DFT results

According to r2SCAN+D3(BJ), WMo<sub>3</sub>S<sub>6</sub>Se<sub>2</sub> [Cm, monoclinic] (under 6 GPa) has a direction-averaged hole mass m<sub>h</sub> (harmonic mean) of 0.614 mₑ. When Pd (Fm-3m) is measured, the shear modulus is 46.1 GPa (fcc), the Young's modulus is 123 GPa (polycrystal, conventional grain size), the C11 is 227 GPa (fcc, 300 K) and the C12 is 176.1 GPa (0 K, low-temperature limit). According to DFT (PBEsol), face-centered cubic Pd has a DOS within ~0.2 eV of E<sub>F</sub> of 2.125 states/eV per atom, a mean Fermi velocity ⟨v<sub>F</sub>⟩ of 2.948 10⁵ m/s, a modulus of rigidity (Hill average) of 50.89 GPa, a Young's modulus (Voigt–Reuss–Hill average) of 141.0 GPa, a C<sub>11</sub> of 243.7 GPa and a C<sub>12</sub> of 185.7 GPa. At the MACE-MPA-0 (machine-learned potential) level, Ta4NbCr3C4 [Pm] (remark: without LO-TO splitting) shows a highest Γ-point phonon frequency of 638 1/cm. According to DFT (PBEsol), PtP<sub>2</sub> [C2/c, monoclinic] has a lowest zone-center optical phonon frequency (negative if imaginary) of 101.6 1/cm. At the DFT (r2SCAN) level, Ga4SeS3 [Pm] shows a computed minimum direct energy gap of 2.218 eV. At the DFT (r2SCAN) level, Hf2N2S [P63/mmc] shows a computed band gap of 1.0 eV. At the SevenNet-0 (machine-learned potential) level, Tl2SnGeCl6 [Pm] (remark: without LO-TO splitting) shows a highest Γ-point phonon frequency of 288 1/cm. At the DFT (PBE) level, Cs3La3Si2Cl4 [Cc] (remark: doubtful) shows an electron effective mass m* of 0.84 mₑ. According to DFT (r2SCAN), In<sub>4</sub>GaAsSb<sub>4</sub> [R-3m, rhombohedral] (under 1 GPa) has a DOS within ~0.2 eV of E<sub>F</sub> of 0.574 states/eV per atom. According to DFT (PBE), TaNbS2F4 [P4/mmm] (-1% uniaxial strain along [100]) has a DOS within ~0.2 eV of E<sub>F</sub> of 0.428 states/eV per atom. According to DFT (PBE), Ti2SiGe [P2/m] (-2.4% uniaxial strain along [100]) has an atomic volume of 15 Å^3/atom. At the DFT (PBE) level, Pd<sub>6</sub>GeSi<sub>2</sub> [P-6, hexagonal] (under 9 GPa) shows an atomic volume of 14 Å^3/atom. According to MACE-MPA-0 (machine-learned potential), K<sub>2</sub>RhF<sub>6</sub> [P-3m1, trigonal] (remark: without LO-TO splitting) has a highest Γ-point phonon frequency of 539 1/cm. According to DFT (PBE), Bi<sub>2</sub>FeAlO<sub>6</sub> [R3, rhombohedral] has a formation energy from the elements of -1.6 eV per atom. According to DFT (PBEsol), LiNbO3-type InFeO3 [R3c] (remark: not the ground state; doubtful) has a formation energy from the elements of -1.4 eV per atom. According to DFT (r2SCAN), CrTaSe<sub>2</sub>Te<sub>2</sub> [P-6m2, hexagonal] (remark: not the ground state) has a net magnetization of 0.3 μ_B/atom.